| Formula | Space group | Functional | Remark | ΔH$_f$ [eV/atom] | experiment |
|---|---|---|---|---|---|
| rhombohedral Sc$_2$InSbO$_6$ | R3 | LAK | doubtful: it includes the strain energy of another functional's geometry | -2.69 | - |
| orthorhombic Pd$_6$CoAl$_2$ | Fmmm | PBEsol | not the ground state | -0.51 | - |
| tetragonal LaPt$_5$As | P4/mmm | PET-OMat-S (machine-learned potential) | - | -0.59 | - |
| La2SmAg | I4/mmm | MACE-MPA-0 (machine-learned potential) | not the ground state | -0.13 | - |
| rhombohedral Ti$_2$Au$_2$C | R$\bar{3}$m | MACE-MPA-0 (machine-learned potential) | - | -0.59 | - |
| monoclinic Ru$_4$AgRh$_3$Co$_6$ | Pm | PBEsol | - | 0.20 | - |
| hexagonal CaAuAs | P$\bar{6}$m2 | PET-OMAD-S (machine-learned potential) | - | -0.83 | - |
| monoclinic VRe | P2$_1$/m | PET-OMat-S (machine-learned potential) | - | -0.27 | - |
| orthorhombic Hg$_2$Cd$_2$STe$_3$ | Pmmm | HSE06 | doubtful: it includes the strain energy of another functional's geometry | -0.23 | - |
| W2Ir3Zn | P4/mmm | LDA | - | -0.31 | - |
| tetragonal La$_2$Pd$_4$Ga$_3$Si | P$\bar{4}$m2 | r²SCAN+SOC | - | -0.88 | - |
| Ga4N2PAs | Cm | MACE-MPA-0 (machine-learned potential) | - | -0.17 | - |
| trigonal Sn$_3$As$_2$Se$_6$ | P$\bar{3}$1m | r2SCAN | - | -0.17 | - |
| monoclinic TaTiNbMo$_3$ | P2/m | r2SCAN | - | -0.08 | - |
| KNbO3 | P4mm | SCAN+rVV10 | - | -2.89 | KNbO3 (orthorhombic perovskite, Amm2): formation enthalpy = -1336 kJ/mol, or -2.769 eV/atom (powder, 298 K, oxide melt solution calorimetry with thermochemical cycle) |
| Ba2SrSb2 | P-3m1 | HSE06 | - | -1.17 | - |